- monoclinic Sc₅GaN₆ (C2/m), on the lattice of Sc5InN6: DFT (PBEsol) average nearest-neighbour interatomic distance 2.239 Å, ⟨d⟩ from the Ga site to its 6 NNs 2.235 Å
- hexagonal Ir₄SiPd (P6̄m2): PET-OMat-S (machine-learned potential) cell volume per atom 14.5 Å3/atom
- hexagonal ordered MoS₀.₅Se₁.₅ (P6̄m2): HSE06@PBE calculated band gap 0.87 eV
- triclinic In₂YAlN₄ (P1): HSEsol (remark: doubtful: it includes the strain energy of another functional's geometry) relative energy vs. I4̄ ordering -3.488 meV atom⁻¹
- trigonal Al₂NP (P3m1): MACE-MPA-0 (machine-learned potential) (remark: without LO-TO splitting) highest optical phonon frequency at Γ 642 cm-1
- cubic palladium (Fm3̄m): DFT (PBE) C44 69.86 GPa, Poisson's ratio (Voigt–Reuss–Hill average) 0.371, aggregate compressional wave velocity V_P 4.495 km/s, transverse wave speed c_T in a polycrystalline solid 2.035 km/s, Debye characteristic temperature from elastic data 274.0 K [measured: C44 = 71.2 GPa (0 K, adiabatic), Poisson's ratio = 0.39 (fcc, 298 K, annealed), longitudinal speed of sound = 4.68 km/s, transverse speed of sound = 1900 m/s (fcc), Debye temperature = 270 K (resistivity, high-temperature value, from about a third of theta to theta)]
- orthorhombic Ga₂Al₂SbPAs₂ (Aem2): DFT (LDA) effective mass of electrons 0.14 mₑ
- CrNbCN (R3m): DFT (LDA) calculated band gap 0.00 eV
- monoclinic Hf₄PtCd (C2/m): DFT (PBEsol) heat of formation -0.40 eV atom⁻¹
- orthorhombic Al₃B₅N₈ (Pmm2): DFT (LDA) (remark: doubtful) harmonic mean of the directional hole effective masses 1.235 mₑ
- orthorhombic aluminum tantalate (Cmc2₁): DFT (PBEsol) density 6.346 g/cm3, average nearest-neighbour interatomic distance 1.841 Å, a-axis length 3.625 Å, b-axis lattice constant 15.93 Å, c-axis lattice parameter 4.928 Å, ⟨d⟩ from the Al site to its 7 NNs 2.216 Å [measured: AlTaO4 (alumotantite, Pbcn): density = 7.47 g/cm³]
- ZrTe2, sheet, +0.5% uniaxial strain along a shortest lattice vector: DFT (PBEsol) (remark: without LO-TO splitting) highest optical phonon frequency at Γ 214 cm-1
- HfGe (Fm-3m): SevenNet-0 (machine-learned potential) heat of formation -0.59 eV atom⁻¹
- monoclinic Ge₃Hf₃N₈ (Pm): DFT (PBEsol) cell volume per atom 14.3 Å3/atom
- rock-salt cadmium selenide: DFT (PBE) average Fermi velocity 4.086 10⁵ m/s, Hill shear modulus 27.45 GPa, Young's modulus E in the Hill approximation 71.61 GPa, C11 104.0 GPa, C12 39.52 GPa, C44 24.64 GPa [measured: CdSe (P63mc): shear modulus = 15.3 GPa, Young's modulus = 50 GPa]
- orthorhombic GaB₃N₂As₂ (Pmm2): DFT (LDA) cell volume per atom 13.2 Å3/atom
- tetragonal ordered Cd₀.₈Hg₀.₂Te (I4̄), +2% biaxial strain in the (001) plane: Stillinger-Weber (force field) cell volume per atom 34.5 Å3/atom
- orthorhombic ordered In₀.₅Al₀.₅N (Pmn2₁): DFT (PBE) effective mass of electrons 0.17 mₑ
- In₂Ga₂SSe₃, two-dimensional crystal, +4.8% biaxial strain in its plane: HSE06@PBE (remark: doubtful) CBM depth below vacuum 4.81 eV
- tetragonal CaSrTi₂O₆ (P4/mmm): DFT (PBE) (remark: doubtful) harmonic mean of the directional hole effective masses 1.175 mₑ
- hexagonal silicon carbide (P6₃/mmc): DFT (PBEsol) cell volume per atom 8.3 Å3/atom [measured: SiC (R3m): volume = 10.33 Å³/atom (diffraction)]
- GaAlN2 (P3m1): PET-OMAD-S (machine-learned potential) lowest optical phonon frequency at Γ (imaginary shown as negative) 173.7 cm-1
- orthorhombic TiTaSiGe (Pmmm): WC electronic DOS in a window of about ±0.2 eV centered on the Fermi energy 0.530 states/eV per atom
- monoclinic ordered In₀.₅Sc₀.₅N (Cm): DFT (PBEsol) (remark: without LO-TO splitting) highest optical phonon frequency at Γ 627 cm-1